First-principles data

ringwoodite (Mg2SiO4); r2SCAN+D4; atomic volume: 9.3 Å³/atom; vs experiment: volume = 9.36 Å³/atom (diffraction)
Y3NO3 (R-3m); r2SCAN; atomic volume: 15.7 Å³/atom